Calculated properties

PBE+D3(BJ) gives TiVS4 (P-3m1, no. 164) a mean atomic volume of 17.0 Å³/atom.

DFT-r2SCAN gives wurtzite GaN (P63mc) (remark: without LO-TO splitting) a highest-frequency Γ mode without LO–TO splitting of 697 1/cm. As measured, it has a highest zone-centre phonon of 692 cm⁻¹ (300 K, inelastic x-ray scattering).

DFT (LDA) gives Fe3CoPt3Ni5 (Pmm2, no. 25) a DOS within ~0.4 eV of EF of 0.961 states/eV per atom, an electron spin polarization in an energy window around EF of -51.05 % and a maximum atom-resolved spin moment of 2.995 Bohr magnetons.

PET-OMAD-S (machine-learned potential) gives RhSi (P21/c) (-0.75% biaxial strain in the (001) plane) a total energy per atom referenced to zero strain of 1.549 meV per atom and an average of the two in-plane principal stresses (tension taken as positive) of -2.563 GPa.

rev-vdW-DF2 predicts that Nb2CuAl (Pmmm, no. 47) (biaxially strained by +2% in the (001) plane) has a DOS within ~0.2 eV of EF of 0.691 states/eV per atom, a mean magnitude of the group velocity on the Fermi surface of 3.708 10⁵ m/s and an average of the two in-plane principal stresses (tension taken as positive) of 4.065 GPa.

DFT-PBEsol predicts that Tl3Al3P3SbAs2 (P31m, no. 157) (external pressure of 4 GPa) has a lattice parameter a of 7.088 Å, a c-axis length of 6.715 Å, a density of 6.017 g/cm^3, a mean nearest-neighbour distance of 2.424 Å, a d_min(P–first shell) of 2.334 Å and a d_max from P to its first coordination shell of 2.536 Å.

SevenNet-l3i5+D3(BJ) (machine-learned potential) gives Mo4SSe6Te (Pm, no. 6) a bulk modulus of 47 GPa.

PET-OMat-S (machine-learned potential) gives GaAlSb2 (P3m1) (-4.5% biaxial strain in the (11-20) plane, other dimensions held) a total energy per atom referenced to zero strain of 47.66 meV per atom and an average of the two in-plane principal stresses (tension taken as positive) of -6.037 GPa.

DFT-PBEsol predicts that GeZrO4 (P4/mmm, no. 123) (at the lattice parameters of HfZrO4) has a calculated energy gap of 0.00 eV.

DFT-r2SCAN gives ψ-Au3In2 (+2% biaxial strain in (0001), no Poisson relaxation) (remark: doubtful) a total energy per atom referenced to zero strain of 10.08 meV per atom.

DFT-PBEsol predicts that CoNi2Cu (P2/m) has a d_min(Ni–first shell) of 2.442 Å and a d_max from Ni to its first coordination shell of 2.480 Å.

DFT-PBE predicts that pre-perovskite PbTiO3 (I4/m) (-1.5% biaxial strain in the (001) plane) has a calculated energy gap of 2.31 eV.

DFT (LDA) predicts that Ta3NbC4 (R-3m) (+3% biaxial strain in the (0001) plane) has a DOS within ~0.2 eV of EF of 0.348 states/eV per atom and an average of the two in-plane principal stresses (tension taken as positive) of 17.39 GPa.

DFT-PBEsol gives Ni2Al (P-3m1) a DOS within ~0.2 eV of EF of 0.563 states/eV per atom.

MACE-MPA-0+D3(BJ) (machine-learned potential) gives antifluorite Na2Te (uniaxial [111] strain of +2.4%) a mean atomic volume of 30.8 Å³/atom. When unstrained Na2Te (Fm-3m) is measured, the volume is 32.60 Å³/atom (diffraction).

PBEsol+SOC gives NaLaSn2O6 (Imm2) (at 12 GPa) (remark: doubtful: it includes the strain energy of another functional's geometry) an enthalpy with the P4/mmm phase taken as zero of -52.83 meV per atom.

rigid-ion Morse (force field) predicts that SnGeSi2O8 (P2/m, no. 10) (biaxially strained by -2.4% in the (001) plane) has a mean atomic volume of 9.2 Å³/atom.

DFT-PBE gives In5BN6 (Pmm2) a min. optical phonon freq. at Γ (imag. as negative) of -506.7 1/cm.

DFT-r2SCAN predicts that MgSnSb2 (R3m) has a mean atomic volume of 34.8 Å³/atom.

DFT (LDA) predicts that YLuGaN3 (P3m1, no. 156) has a density of 8.728 g/cm^3, a mean nearest-neighbour distance of 2.258 Å, a lattice parameter a of 3.268 Å, a c-axis length of 7.725 Å and a mean bond length between the Lu site and its 6 nearest neighbours of 2.303 Å.

DFT-PBE gives MgGa2As2 (R-3m, no. 166) a min. optical phonon freq. at Γ (imag. as negative) of 68.01 1/cm.

DFT-PBE gives LaYAl2O6 (R32) an E_f of -3.24 eV per atom.

DFT-PBEsol predicts that PbTaO3 (Pm-3m, no. 221) (remark: without LO-TO splitting) has a highest-frequency Γ mode without LO–TO splitting of 554 1/cm.

PET-OMat-S+D3(BJ) (machine-learned potential) predicts that SrGaGeH (P3m1) (+2% biaxial strain in the (10-10) plane) has a mean atomic volume of 19.3 Å³/atom.

PET-OMat-S (machine-learned potential) predicts that Cd6S3Se2Te (Cm) (-1.5% uniaxial strain along [001]) has a mean atomic volume of 28.8 Å³/atom.

LAK gives CaPbSn2Se6 (P4/mmm, no. 123) a DOS within ~0.2 eV of EF of 0.397 states/eV per atom.

PBE+U gives BaNi2Ga2O7 (C2/c) a maximum atom-resolved spin moment of 2.050 Bohr magnetons.

DFT-PBEsol predicts that ScTiO3 (R3m) has a calculated energy gap of 0.00 eV.

Stillinger-Weber (force field) predicts that ordered ZnS0.8Se0.2 (R3m, no. 160) has a Voigt–Reuss–Hill shear modulus of 27.09 GPa, a Hill-averaged Young's modulus of 73.29 GPa, an elastic stiffness constant C11 of 117.8 GPa, an elastic stiffness constant C12 of 63.80 GPa, an elastic stiffness constant C13 of 63.38 GPa and an elastic stiffness constant C33 of 130.0 GPa.

DFT-PBEsol predicts that ordered Sn0.5Si0.5C (R3m, no. 160) (biaxially strained by +1.6% in the (0001) plane) has a min. optical phonon freq. at Γ (imag. as negative) of 168.0 1/cm.

DFT-PBE predicts that Ta2Nb3C2N3 (Amm2, no. 38) (biaxially strained by +1% in the (001) plane) has a mean atomic volume of 11.3 Å³/atom.

DFT-PBEsol gives ordered In1.5Al0.5O3 (R3, no. 146) a bulk modulus of 173 GPa.